| formula | space group | case | method | remark | result | observed |
|---|---|---|---|---|---|---|
| HgHfF6 | R-3 | - | AM05 | doubtful: it relaxed to a cell whose proportions differ from the given one's by over 8% | lowest optical phonon at the zone centre (negative if imaginary) 71.79 cm⁻¹ | - |
| hexagonal ZrS₂ | P6₃mc | - | rev-vdW-DF2 | - | lowest optical phonon at the zone centre (negative if imaginary) 22.91 cm⁻¹ | - |
| rhombohedral Mg₂AuAl₃ | R3̄m | - | HSE06 | doubtful: it includes the strain energy of another functional's geometry | energy of formation -0.19 eV/atom | - |
| TaNbCo4Al6 | I4/mmm | +1% biaxial strain in the (100) plane | HSE06 | - | calculated band gap 0.00 eV | - |
| hexagonal KS | P6̄m2 | - | PBEsol | - | volume 29.5 Å³/atom | - |
| alpha-Sn | Fd3̄m | (001) in-plane biaxial strain of +2.4%, no out-of-plane cell relaxation | TM | - | density of states within about 0.2 eV of the Fermi level 0.059 states/eV per atom; energy relative to the unstrained cell 8.249 meV/atom; mean in-plane stress, positive in tension 1.564 GPa | - |
| orthorhombic SrZn₂O₃ | Immm | - | AM05 | doubtful: it includes the strain energy of another functional's geometry | energy of formation -1.78 eV/atom | - |
| orthorhombic Pd₃Sn | Pmmn | - | PBEsol | - | lowest optical phonon at the zone centre (negative if imaginary) 71.00 cm⁻¹ | - |
| SrTe | P63/mmc | - | r2SCAN | - | lattice constant a 4.665 Å; lattice constant c 8.114 Å; density 4.673 g/cm³; mean distance to the nearest neighbour 3.372 Å | SrTe (rock-salt, Fm-3m): density = 4.83 g/cm³ |
| BaSrBiF | P4/nmm | - | LDA | - | hole mass (harmonic mean over directions) 0.530 m_e; shear modulus (Hill average) 14.85 GPa; Young's modulus (Hill average) 38.74 GPa; elastic constant C11 50.62 GPa; elastic constant C12 23.38 GPa | - |
| monoclinic Cu₂CdSiSTe₂Se | Cm | - | TPSS | doubtful: it includes the strain energy of another functional's geometry | energy of mixing from Cu2CdSiSTe3 and Cu2CdSiSSe3 in the Cm structure 15.01 meV/atom | - |
| monoclinic ZnPt₂Si₂ | C2/m | - | r2SCAN | - | density 10.59 g/cm³; mean distance to the nearest neighbour 2.459 Å; lattice constant a 5.480 Å; lattice constant b 6.836 Å; lattice constant c 4.506 Å; β of the conventional cell 108.0 ° | - |
| monoclinic Ga₅P₄Sb | Cm | constrained to the Ga₅As₄Sb lattice | r2SCAN | - | calculated smallest direct gap 0.669 eV | - |
| cubic HfTaNbAu | F4̄3m | - | rSCAN | - | energy of formation -0.08 eV/atom | - |
| tetragonal Pt₂Si | I4/mmm | uniaxial strain ∥ [001]: +1% | r2SCAN | without LO-TO splitting | top optical phonon 330 cm-1 | - |
| rhombohedral InSiP | R3m | - | PBEsol | - | elastic constant C13 36.68 GPa; elastic constant C33 158.1 GPa; elastic constant C44 32.61 GPa; Poisson's ratio (Hill average) 0.269; Vickers hardness (empirical estimate) 5.948 GPa; longitudinal speed of sound in a polycrystal 5.512 km/s | - |
| monoclinic Au₂Ge₂BiSb | Pm | uniaxial strain ∥ [001]: +0.5% | PBEsol | - | calculated band gap 0.00 eV | - |
| trigonal Ta₂NbRh₉ | P3̄m1 | - | HSE06 | without LO-TO splitting | top optical phonon 269 cm-1 | - |
| perovskite LaScO₃ | - | - | DD-RSH-CAM | - | calculated band gap 7.39 eV | band gap = 6.0 eV (onset of optical conductivity) |
| fct CoPt | - | uniaxial strain ∥ [001]: -2% | SevenNet-l3i5 (machine-learned potential) | without LO-TO splitting | top optical phonon 230 cm-1 | - |
| trigonal BaMnWO₆ | P312 | uniaxial strain ∥ [112̄0]: +2% | PBEsol | - | lowest optical phonon at the zone centre (negative if imaginary) 64.63 cm⁻¹ | - |
| monoclinic Cd₄S₃Se | Cm | - | PBEsol | doubtful | mean electronic relative permittivity 6.641; long-wavelength refractive index (mean over directions) 2.577 | CdSe0.25S0.75 (alloy, P63mc): refractive index = 2.32 (film, transmission) |
| rhombohedral Hf₂ZnN | R3̄m | -1.2% (0001) biaxial strain | r2SCAN+D3(BJ)-ATM | - | density of states within about 0.2 eV of the Fermi level 0.357 states/eV per atom; energy relative to the unstrained cell 4.313 meV/atom; mean in-plane stress, positive in tension -3.784 GPa | - |
| tetragonal Sc₂ZnIn | P4/mmm | - | r2SCAN+SOC | - | volume 20.3 Å³/atom | - |